First-principles data

Crystal	Space group	Theory	Volume per atom [A^3/atom]	expt.
Ti3MoN2	Imm2, no. 44	PET-OMat-S (machine-learned potential)	12.5	-
SrBiAgSe3	Cmcm, no. 63	HSE12+SOC	26.5	-
SiBr4	I-42m	rVV10	32.7	SiBr4 (P21/c): volume = 33.91 Å³/atom (147 K, diffraction)
ZnPb2Sn2Te5	Imm2	DFT-PBEsol	30.2	-